DFT results

Q: What does PBEsol give for fcc Rh?
A: The volume is 13.6 Å³/atom.
Experiment gives it a volume of 13.75 Å³/atom (diffraction).

Q: What does GFN1-xTB (tight binding) give for Al3InP4 (P-43m)?
A: The volume is 22.6 Å³/atom.

Q: What does PBEsol give for ordered Ta₀.₅Nb₀.₅P (Pc)?
A: The volume is 15.5 Å³/atom.

Q: What does LDA give for 1T-SnSe₂?
A: The volume is 24.7 Å³/atom.
Experiment gives it a volume of 25.73 Å³/atom (diffraction).

Task: estimate the MACE-MPA-0 (machine-learned potential) result for Hg₃CdRbAs₃ (Pmm2) (remark: doubtful: it relaxed to a cell whose proportions differ from the given one's by over 8%).
Answer: volume 27.7 Å³/atom

Q: What does PBEsol+D3 give for BiLiO₃ (R3̄c)?
A: The volume is 12.2 Å³/atom.

Q: What does PBEsol give for AlGaIn₂Sb₄ (Pm)?
A: The volume is 32.0 Å³/atom.

Task: estimate the GFN1-xTB (tight binding) result for ordered Ge₀.₃₇₅Si₀.₆₂₅ (Cm).
Answer: volume 23.9 Å³/atom

Q: What does PBEsol+D3 give for Al₂CaSi₂ (P3̄m1)?
A: The volume is 20.3 Å³/atom.
Measurements on it find a volume of 21.11 Å³/atom (diffraction).

Task: estimate the PBEsol result for InAlSc₄N₆ (C2/m).
Answer: volume 11.0 Å³/atom

Task: estimate the r2SCAN+SOC result for vacancy-ordered double perovskite PtCs₂Cl₆.
Answer: volume 30.7 Å³/atom
In experiments on it, the volume is 29.35 Å³/atom (diffraction).

Q: What does PET-OMat-S (machine-learned potential) give for Mg₃SbAs (Cmme)?
A: The volume is 26.6 Å³/atom.

Q: What does vdW-DF-cx give for zinc-blende CdSe (F-43m)?
A: The volume is 28.2 Å³/atom.
In experiments on CdSe (P63mc), the volume is 28.05 Å³/atom (diffraction).

Task: estimate the PBE result for AlInO₃ (Cc).
Answer: volume 15.4 Å³/atom

Task: estimate the PET-MAD-S 1.6 (machine-learned potential) result for MoTiGe₂Si₂ (C2).
Answer: volume 14.3 Å³/atom

Q: What does GFN1-xTB (tight binding) give for Ga₃In₂AlN₆ (C2/m)?
A: The volume is 11.9 Å³/atom.

Q: What does r2SCAN+D3(BJ) give for wurtzite AlN?
A: The volume is 10.3 Å³/atom.
In experiments on AlN (P63mc), the volume is 10.43 Å³/atom (diffraction).

Q: What does PET-OMat-S (machine-learned potential) give for Mg₆SiSn₂ (Immm)?
A: The volume is 24.6 Å³/atom.

Task: estimate the PBEsol result for InGa2ScO6 (Cm).
Answer: volume 11.6 Å³/atom

Task: estimate the PET-OMAD-S (machine-learned potential) result for Al₂NP (P3m1).
Answer: volume 15.0 Å³/atom

Q: What does PBEsol give for monoclinic ZrO₂?
A: The volume is 11.6 Å³/atom.
In experiments on ZrO2 (P21/c), the volume is 11.74 Å³/atom (diffraction).

Q: What does PBE give for AlGa₃InAs₅ (Cm)?
A: The volume is 24.9 Å³/atom.

Task: estimate the LDA result for zinc-blende AlAs.
Answer: volume 22.6 Å³/atom
Experiment gives it a volume of 22.67 Å³/atom (diffraction).

Q: What does PET-MAD-S 1.6 (machine-learned potential) give for Ga₂NP (R3m)?
A: The volume is 15.6 Å³/atom.